Formula	Space group	System	Theory	Remark	Volume [Å³/atom]	measured
ZrSnS2Se2	P3m1	-1.2% biaxial strain in the (0001) plane	r2SCAN+D3(BJ)	-	23.9	-
cubic La2SbSe	Fd-3m	(001) in-plane biaxial strain of +1.2%	DFT-r2SCAN	-	32.5	-
triclinic C7H7BrN2S	P-1	external pressure of 3 GPa	PET-OMat-S+D3(BJ) (machine-learned potential)	-	9.9	C7H7BrN2S (P-1) at ambient pressure: volume 11.90 Å³/atom (100 K, diffraction)
trigonal NiCu10Al3	P3m1	external pressure of 16 GPa	PET-OMat-S (machine-learned potential)	-	11.3	-
tetragonal K2HfTaO6	P4/mmm	ordered P4/mmm structure with 67% unlike-atom pairs	DFT-r2SCAN	-	13.5	-
monoclinic Cu2ZnSi2	C2/m	(001) in-plane biaxial strain of -2%	DFT-r2SCAN	-	14.4	-
orthorhombic In4AlP3Sb2	Imm2	-	DFT-r2SCAN	-	28.1	-
SrCaAu2Pb2	P-3m1	-	DFT-PBEsol	-	25.9	-
tetragonal TiCo4Al3	I4/mmm	external pressure of 6 GPa	DFT-PBEsol	-	11.3	-
orthorhombic La2YBiO4Te2	Amm2	ε_[010] = -2%, uniaxial	MACE-MPA-0 (machine-learned potential)	-	21.1	-
cubic Ba2DyBiO6	Fm-3m	external pressure of 2 GPa	DFT-PBEsol	-	15.6	Ba2DyBiO6 (Fm-3m) at ambient pressure: volume 15.81 Å³/atom (diffraction)
tetragonal FeCu12In3	P4/mmm	ε_[100] = +4.5%, uniaxial	DFT-PBEsol	-	13.2	-
orthorhombic PbCd3SeTe3	Pmm2	(001) in-plane biaxial strain of +0.5%	DFT-r2SCAN	-	36.5	-
monoclinic Ru7Ni3	C2/m	-	DFT-PBEsol	-	12.6	-
MnGa2Al6	P-62m	P-62m order with 67% unlike pairs	DFT-PBEsol	not the ground state; doubtful	15.1	-
orthorhombic PdNiCuSn	Pmmm	-	DFT (LDA)	-	13.6	-
hexagonal Nb4GaC2Sb	P-6m2	external pressure of 3 GPa	DFT-PBEsol	-	14.6	-
zinc-blende ZnS	F-43m	-	DFT-r2SCAN	-	19.5	volume 19.09 Å³/atom (diffraction)
CuAuAl2Se4	I-4	at 2 GPa	DFT-r2SCAN	-	22.2	-
tetragonal Sr3Sc2O7	I4/mmm	(001) in-plane biaxial strain of -0.75%	DFT-r2SCAN	-	14.4	-
cubic InBi (indium bismuthide)	Fm-3m	-	DFT-r2SCAN	-	30.7	InBi (P4/nmm): volume 29.88 Å³/atom (diffraction)
cubic Fe3Cu	Fm-3m	-	MACE-MPA-0 (machine-learned potential)	-	11.8	-
monoclinic C2H9N11O8	C2/c	external pressure of 2 GPa	rVV10	-	8.6	C2H9N11O8 (C2/c) at ambient pressure: volume 9.18 Å³/atom (100 K, diffraction)
W4CuAgGa2	Pm	-	DFT-r2SCAN	-	15.5	-